First-principles data

According to DFT-LDA, Cu₂In₄SbPTe₄ in C222 has a formation energy of -0.2 eV/atom.

At the r²SCAN level, AgNbO₃ in P4mm shows an onset of strong absorption (10 per μm) of 3.051 eV, a reflectance at 589 nm of 21.59 %, a refractive index at 589 nm of 2.734, an extinction coefficient at 589 nm of 0.052, a refractive index at 193 nm of 1.829 and an extinction coefficient at 193 nm of 1.513.

At the HISS level, V₂CuAl in P4/mmm shows a density of states within about 0.2 eV of the Fermi level of 0.634 states/eV per atom, a mean Fermi velocity of 4.594 10⁵ m/s, a shear modulus (Hill average) of 50.73 GPa, a Young's modulus (Hill average) of 138.7 GPa, an elastic constant C11 of 198.0 GPa and an elastic constant C12 of 192.6 GPa.

At the r2SCAN+SOC level, PtZn₃ in I4/mmm shows a calculated band gap of 0.0 eV.

According to AM05, K5H4F in R-3m (+2.4% shear strain between [0001] and [11-20]) has a calculated smallest direct gap of 3.568 eV.

At the r2SCAN+D3(BJ) level, ZrSnS₂Te₂ in P3m1 (remark: without LO-TO splitting) shows a highest zone-center phonon frequency of 303 cm-1.

According to r²SCAN, GaAl₄N₅ in I4̄ (under an applied pressure of 2.5 GPa) has a change in volume of -1.163 %.

According to LDA (VWN), V₅Co in P4/mmm has a density of states within about 0.2 eV of the Fermi level of 1.112 states/eV per atom.

According to r²SCAN, Ba₂SSe in R3̄m (-1.6% uniaxial strain parallel to [0001]) has an energy relative to the unstrained cell of 1.331 meV/atom and a uniaxial stress, positive in tension of -0.715 GPa.

At the GGA-PBEsol level, Li₂Ba₂ZrS₅ in C2/m (ε_biax = +0.5% in the (001) plane) shows a lowest optical phonon at the zone centre (negative if imaginary) of 39.50 cm⁻¹.

According to HSE, Mg₂BeHgZn₂Te₆ in C2 has a calculated band gap of 2.1 eV.

At the HISS level, HfSe3 in P21/m shows a calculated band gap of 1.3 eV. As measured, HfSe3 (P21/m) has a band gap of 1.02 eV.

At the GGA-PBEsol level, 8H-ZnS shows a lowest optical phonon at the zone centre (negative if imaginary) of 33.23 cm⁻¹.

According to r2SCAN+D3(BJ), HfV₂S₆ in P3̄1m has a density of states within about 0.2 eV of the Fermi level of 0.529 states/eV per atom, a spin polarisation near the Fermi level of 97.63 % and a largest spin moment on one atom of 1.144 μB.

At the optB86b-vdW level, Y₆AgAu₃In₂ in I4mm (remark: doubtful: it includes the strain energy of another functional's geometry) shows an energy of mixing from Y3Ag2In and Y3Au2In in the P4/mmm structure of -2.299 meV/atom.

At the HSE level, Li2Ga2Se3Te in C2 shows a calculated band gap of 2.9 eV.

At the DFT-LDA level, Ag2CdGeTe4 in I-42m (remark: doubtful: it includes the strain energy of another functional's geometry) shows a formation energy of -0.1 eV/atom.

At the r2SCAN+SOC level, InGaY₄N₆ in Cm shows a calculated smallest direct gap of 1.460 eV.

At the r²SCAN level, Ag₃TiRh₄ in P4/mmm shows a lowest optical phonon at the zone centre (negative if imaginary) of 89.48 cm⁻¹.

According to PET-OMAD-S (machine-learned potential), MgTiRhAl in F4̄3m has a longitudinal speed of sound in a polycrystal of 6.025 km/s, a transverse speed of sound in a polycrystal of 3.095 km/s and an elastic Debye temperature of 418.1 K.

According to r2SCAN+rVV10, HfScCoNi in Amm2 has a volume of 16 Å³/atom.

According to GAM, BaRaPdO₃ in C2/c has a volume of 19 Å³/atom.

According to HSE, CaBi in P6₃/mmc has a density of states within about 0.4 eV of the Fermi level of 0.241 states/eV per atom.

According to r²SCAN, WPdNi2 in I-4m2 has a volume of 13 Å³/atom.